| Crystal | Space group | Case | Functional | Remark | Mean atomic volume [Å³ per atom] | expt. |
|---|---|---|---|---|---|---|
| Fe1 Lu1 N1 S1 | P4/mmm, tetragonal | - | r2SCAN | not the ground state | 14.7 | - |
| Br2 Ca1 Cl1 Na1 | Cmcm, orthorhombic | - | PBEsol | - | 27.1 | - |
| Hf3 Se4 Te2 | C2/m, monoclinic | - | r2SCAN+D3(BJ) | - | 27.3 | - |
| Cr1 Ge2 | P6222, hexagonal | - | r2SCAN | - | 13.6 | - |
| Zr3Pt2NiGe3 | P3m1 | +0.5% biaxial strain in the (11-20) plane | HSE06 | - | 18.6 | - |
| Be1 Mg3 S4 | I-42m, tetragonal | - | PET-OMAD-S (machine-learned potential) | - | 20.1 | - |
| Mg3As2 (trimagnesium diarsenide) | C2/m, monoclinic | - | HSE06 | - | 21.7 | Mg3As2 (Pn-3m): volume 22.70 Å³/atom (diffraction) |
| Ba3 Mn1 O6 Sb2 | P-3m1, trigonal | under 3 GPa pressure | r2SCAN | - | 16.8 | - |
| Co4 Ni1 Pd1 | P3m1, trigonal | - | r2SCAN | - | 11.5 | - |
| Ta2Cr3C2N3 | P3m1 | -1.5% biaxial strain in the (0001) plane | r2SCAN | - | 9.2 | - |
| NaNdSe2 | R-3m | - | PBEsol | - | 26.3 | - |
| Mg1 Mn1 Sn1 | P4/nmm, tetragonal | (001)-layered antiferromagnetic order | PBEsol | - | 18.6 | - |
| Hg2 S4 Se1 Zn3 | I-4m2, tetragonal | - | PET-OMat-S (machine-learned potential) | - | 23.4 | - |
| GaBr2 | C2/m | at 3 GPa | rev-vdW-DF2 | - | 27.8 | - |
| Sc2PtPdGa2 | P-6m2 | - | PBEsol | - | 16.7 | - |
| C1 Ge6 Si5 | Pm, monoclinic | under 6 GPa pressure | r2SCAN | - | 18.5 | - |
| C1 Fe2 Ru1 Zn1 | P4/mmm, tetragonal | under 15 GPa pressure | r2SCAN | - | 11.0 | - |
| Ag2 Ba1 Ga3 | P6/mmm, hexagonal | - | SevenNet-l3i5 (machine-learned potential) | - | 22.5 | - |
| Hf1 O6 Pb2 Zr1 | P4mm, tetragonal | - | LDA | - | 13.8 | - |
| LiLa2AgO2S2 | P-4m2 | - | HSE12s | - | 18.2 | - |
| Co1 Pd2 Pt2 | I4/mmm, tetragonal | under 10 GPa pressure | EAM (force field) | - | 13.4 | - |
| Ta2MoWSi2C6 | Cm | +2.4% biaxial strain in the (001) plane | PBEsol | - | 12.5 | - |
| KNbO3 | P4mm | +2% biaxial strain in the (110) plane | r2SCAN | - | 13.3 | unstrained KNbO3 (P4mm): volume 12.98 Å³/atom (diffraction) |
| Co2 Mn3 | C2/m, monoclinic | - | MACE-MPA-0 (machine-learned potential) | not the ground state | 10.8 | - |